Cu14ZnIn (space group P4/mmm), (101) surface
functional: r²SCAN
surface energy: 1.36 J/m²

indium tungsten oxide In6WO12 (space group R-3, No. 148)
functional: HSE06
complexity factor of the electrons in HSE06: 1
electron mass in HSE06, in the lightest direction: 0.28 mₑ
electron mass in HSE06, in the heaviest direction: 0.30 mₑ
least vertical distance from the electrons' band to the next, near its edge, in HSE06: 0.85 eV
assured complexity factor of the electrons in HSE06: 1
assured density-of-states mass of the electrons in HSE06: 0.28 mₑ

Sr2TeF2 (space group I4/mmm, No. 139)
functional: r²SCAN
net moment: 0.00 μB per atom

WMoB (space group Fmmm), (100) surface
functional: the study of adsorption in HSE06 (starting from r²SCAN's structures)
adsorption energy of H by HSE06: -1.02 eV
adsorption energy of N by HSE06: -2.26 eV
adsorption energy of H less that of N by HSE06: 1.24 eV

lithium chromium vanadium oxide Li3CrV2O6 (space group C2/m, No. 12)
functional: r²SCAN+U+rVV10
largest atomic moment: 2.40 μB
magnetisation: 0.00 T
lead of parallel spins over the best other order: -60 meV per magnetic atom

Ba-Sn compound Ba3Sn2 (space group P4/mbm, No. 127), (210) facet
functional: r²SCAN+rVV10
work function: 2.28 eV

LiTl3O2 (space group P-1)
functional: HSE06
calculated least direct gap: 1.39 eV

Cu2CdSiTe2Se2 (space group C2, No. 5)
functional: r²SCAN+rVV10
volume: 24.7 Å³ per atom

Ca-Ni-Rh compound Ca2NiRh3 (space group R-3m, No. 166), (01-12) facet, NSP calculation
functional: r²SCAN
work function: 3.49 eV

Sc-Hf compound ScHf5 (space group P-62m, No. 189), S(i) defect
functional: r²SCAN
binding energy of one added S atom: 2.69 eV
volume that one added S atom takes up: 19.9 Å³
change of the cell's net moment with one S atom added: 0.00 μB

lead yttrium nitride PbY4N3 (space group P6_3/mmc, No. 194), (21-30) facet
functional: r²SCAN
surface energy: 1.45 J/m²

gallium chromium oxide GaCrO3 (space group C2/c, No. 15)
functional: r²SCAN+U
volume: 10.5 Å³ per atom

CdGa4P4S (11-26) surface (space group R3m, No. 160)
functional: r²SCAN+rVV10
surface energy: 1.06 J/m²

Li6UPd12 (space group R-3)
functional: r²SCAN
remark: the magnetic order is undecided
largest atomic moment: 1.15 μB
magnetisation: 0.00 T
size of the spin polarisation at Fermi level: 0.00 %
lead of parallel spins over the best other order: -3 meV per magnetic atom

Pt2Mo-type VNi2 (space group Immm, No. 71)
functional: r²SCAN
mean energy of a set of vacancies: 2.11 eV

defect chalcopyrite CdAl2Se4 (space group I-4)
functional: DD-r²SCANH with spin-orbit coupling
calculated band gap: 3.54 eV
lab value: band gap 2.95 eV (single crystal, 295 K, transmittance and reflectance)